DFT results

Crystal; Symmetry; Case; Method; Remark; Result; measured
Ag2NaPS4; #82; -; MACE-MPA-0+D3(BJ) (machine-learned potential); -; cell volume per atom 22.2 Å3/atom; -
scheelite VLuO4; -; -; rSCAN; -; calculated band-gap energy 2.84 eV; VLuO4 (I41/amd): band gap 3.87 eV (luminescence excitation spectra)
ZnSiN2; #160; -; PBEsol; -; softest optical mode frequency at q = 0 (negative if unstable) 164.0 1/cm; -
rock-salt ScSb; Fm-3m; -; PET-MAD-S 1.6 (machine-learned potential); without LO-TO splitting; highest phonon wavenumber at q = 0 (without LO–TO splitting) 202 1/cm; -
In2Ga2AlAs5; Imm2; Imm2 order with 40% unlike pairs; MACE-MPA-0 (machine-learned potential); -; cell volume per atom 26.0 Å3/atom; -
Ge3Si3N8; #146; +0.75% [0001] uniaxial strain; PBE; -; "ΔE vs. the undeformed cell 0.709 meV per atom; σ (uniaxial, tension positive) 3.019 GPa"; -
V2Ti6C5; #166; -; PBE; -; "a-axis length 6.056 Å; c-axis lattice parameter 14.74 Å"; -
Sc2AlLaO6; #164; -; MACE-MPA-0 (machine-learned potential); -; "C11 158.2 GPa; C12 160.2 GPa; C13 89.36 GPa; C33 204.1 GPa; C44 74.05 GPa"; -
ZrGeO4; #115; -; LAK; doubtful; harmonic mean of the directional hole effective masses 1.565 mₑ; -
CuZnAsCl; Cm; -; PBE+D3(BJ); -; average Cu-site bond length (4 nearest neighbors) 2.389 Å; -
TaPO; #14; -; MACE-MPA-0 (machine-learned potential); -; softest optical mode frequency at q = 0 (negative if unstable) 32.01 1/cm; -
ZnHgSSe; #160; -; Stillinger-Weber (force field); without LO-TO splitting; highest phonon wavenumber at q = 0 (without LO–TO splitting) 408 1/cm; -
MgHgPtGd; #216; -; PBE; -; "a-axis length 7.000 Å; density 11.18 g/cc; average distance from each atom to its closest neighbor 3.031 Å; shortest Gd–neighbor distance in the first coordination shell 3.031 Å; longest Gd–neighbour distance in the first coordination sphere 3.031 Å"; -
marcasite-type RuAs2; -; under 8 GPa pressure; r²SCAN; -; softest optical mode frequency at q = 0 (negative if unstable) 138.7 1/cm; -
TiHf2N3; #12; -1% [001] uniaxial strain; PBEsol; -; "DOS within ~0.4 eV of E_F 0.337 states/eV per atom; ΔE vs. the undeformed cell 1.358 meV per atom; σ (uniaxial, tension positive) -4.095 GPa"; -
α-Si3N4; -; -0.8% (0001) biaxial strain; PBE0@PBE; -; calculated band-gap energy 6.99 eV; unstrained Si3N4 (P31c): optical gap 5.6 eV (powder, diffuse reflectance edge)
PdNiAs; #189; -; PBEsol; -; calculated band-gap energy 0.00 eV; -
ZrNI; #166; -1% (0001) biaxial strain; LDA; -; calculated smallest valence-to-conduction band gap at the same k-point 1.631 eV; -
WNbSi2; #47; under 3 GPa pressure; revPBE; -; cell volume per atom 15.2 Å3/atom; -
AgInO; #12; -; r²SCAN; -; cell volume per atom 19.6 Å3/atom; -
CuNiCo3; #160; -; EAM (force field); -; "C44 56.15 GPa; isotropic Poisson ratio (VRH) 0.321; longitudinal sound velocity v_l (polycrystalline) 5.330 km s⁻¹; shear sound speed (polycrystalline) 2.736 km s⁻¹; θ_D^el 407.5 K"; -
Co2NiPbO4; #10; -; PET-MAD-S 1.6 (machine-learned potential); without LO-TO splitting; highest phonon wavenumber at q = 0 (without LO–TO splitting) 671 1/cm; -
InS; -; two-dimensional structure, keeping the InSe lattice; HSE06@PBE; -; E_vac − E_VBM 6.65 eV; -
SnCdSe2Te; #160; -; LDA; doubtful: it includes the strain energy of another functional's geometry; ΔE_f -0.25 eV per atom; -